Gd3Si5 (P-62m) | DFT-PBE | B0 69 GPa
ordered Na0.5Li0.5TaO3 (R3), spin polarization neglected | DFT (r2SCAN) | B0 89 GPa
NaBC5 (Pm) | DFT (r2SCAN) | B0 120 GPa
EuRh2P2 (I4/mmm) | DFT (r2SCAN) | B0 145 GPa
rhombohedral LaNiO3 | DFT (r2SCAN) | B0 186 GPa [measured: bulk modulus 188 GPa (powder, room-temperature measurement)]
KTaN2 (P4/nmm) | DFT (r2SCAN) | B0 81 GPa
Li2W2P3Cl (P63/mmc) | DFT (r2SCAN) | B0 92 GPa
CoRu2Be3 (P63/mmc) | DFT (r2SCAN) | B0 231 GPa
Th(PO4)I (P21/c) | r2SCAN+rVV10 | B0 31 GPa
YbSi2 (P6/mmm) | DFT (r2SCAN) | B0 80 GPa
ordered YMg0.5Cd0.5 (Fm-3m), spin polarization neglected | DFT (r2SCAN) | B0 52 GPa
Rb2NaAu3Bi2 (R3m) | r2SCAN+rVV10 | B0 24 GPa
EuIrSn2 (Cmcm) | DFT (r2SCAN) | B0 79 GPa
Lu4OsAu3 (Im-3m), spin polarization neglected | DFT (r2SCAN) | B0 120 GPa
SrBiVO5 (P-1) | DFT (r2SCAN) | B0 42 GPa
LiLuCd2 (Fm-3m) | DFT (r2SCAN) | B0 51 GPa
zircon-type CeSiO4 | DFT (r2SCAN) | B0 167 GPa [measured: bulk modulus 171 GPa (zircon, powder, 300 K, high-pressure synchrotron XRD)]
Ti(HF2)F2 (C2/m) | DFT (r2SCAN) | B0 33 GPa
potarite (PdHg) (P4/mmm) | DFT (r2SCAN) | B0 130 GPa
Co3Al3Cr2O12 (P21) | r2SCAN+U | B0 202 GPa
MgTlBi (Pnma) | r2SCAN+rVV10 | B0 26 GPa
CsAg3HgTe3 (Cmme) | r2SCAN+rVV10 | B0 31 GPa
CsSnI3 (Pnma) | DFT (r2SCAN) | B0 16 GPa
AgHgSbTe3 (Cc) | r2SCAN+rVV10 | B0 26 GPa